compound & symmetry & system & theory & remark & result & measured \\
\hline
In2GaP2As & Pm & neutral indium vacancy defect (VIn) (site 1 of 4), 24-site supercell & PBEsol & doubtful & M_tot per cell 0.220 μB; largest single-site spin moment (m_max) 0.071 μB & - \\
cesium vanadium chloride (CsVCl6) & C2/m & (010) facet, 13.8-Å-thick slab & HSE06 & - & surface energy per unit area 0.03 J m⁻² & - \\
strontium niobium nitride (Sr2NbN3) & C2/c & (001) facet, 18.7-Å-thick slab & PBEsol & - & E_vac − E_VBM 4.09 eV & - \\
La2PTe & R3m & neutral P vacancy, 28-atom cell & HSE06 & - & mean density of states in a window of roughly ±0.4 eV centred on E_F 0.468 states/eV per atom & - \\
Sn3Ge2SiN8 & Cm & neutral nitrogen vacancy defect (VN) (site 6 of 6), 28-atom cell, μ_i = μ_i(pure element) & PBEsol & - & defect formation enthalpy ΔH_f 1.44 eV & - \\
VMoMn4 & F-43m & Co substituting for Mn, 1 in 16 & LDA & - & mean density of states in a window of roughly ±0.4 eV centred on E_F 1.407 states/eV per atom & - \\
Y2TeSe & R3m & bromine atom occupying a selenium lattice site (BrSe), 1 out of 7 & PBEsol & doubtful & mean density of states in a window of roughly ±0.4 eV centred on E_F 0.436 states/eV per atom & - \\
intermetallic Fe2Co3Ir7 & Cmmm & - & PBEsol & - & average volume per atom 12.7 Å³/atom & - \\
potassium bismuth selenide (KBiSe2) & R3m & neutral bismuth vacancy defect (VBi), 28-site supercell & PBEsol & - & computed largest eigenvalue gap in the neighborhood of the Fermi level 1.397 eV; computed energy gap between occupied and unoccupied states 0.000 eV & undoped KBiSe2 (R-3m): band gap = 1.09 eV (powder, diffuse reflectance) \\
iron aluminum silicide (Fe8Al2Si) & C2/m & (100) facet, 10.0-Å-thick slab & PBEsol & - & computed E_g 0.00 eV & - \\
InGa3As3Sb & Pm & neutral arsenic vacancy defect (VAs) (next to 3 Ga and 1 In), 32-site supercell & MS1 & - & computed energy gap between occupied and unoccupied states 0.000 eV & - \\
intermetallic LaYMn2Al6 & Fm-3m & - & SCAN & - & computed E_g 0.00 eV & - \\
strontium calcium ruthenium oxide (Sr2CaRuO6) & Fm-3m & - & HSE06 & not the ground state & mean density of states in a window of roughly ±0.4 eV centred on E_F 0.268 states/eV per atom; spin polarization around the Fermi energy 99.18 %; highest Gamma-point phonon wavenumber of the calculated cell 923.5 1/cm; largest single-site spin moment (m_max) 1.294 μB & - \\
beryllium cadmium oxide (BeCd2O3) & Cmc21 & (110) facet, 15.0-Å-thick slab & r2SCAN+D3(BJ)-ATM & - & surface energy per unit area 2.07 J m⁻² & - \\
intermetallic Pt2AuZn7 & P3m1 & (11-20) facet, 8.5-Å-thick slab & PBEsol & - & surface energy per unit area 1.00 J m⁻² & - \\
potassium sodium palladium sulfide (KNaPdS2) & Cmc21 & neutral palladium vacancy defect (VPd), 50-site supercell & r2SCAN & doubtful & M_tot per cell 2 μB & - \\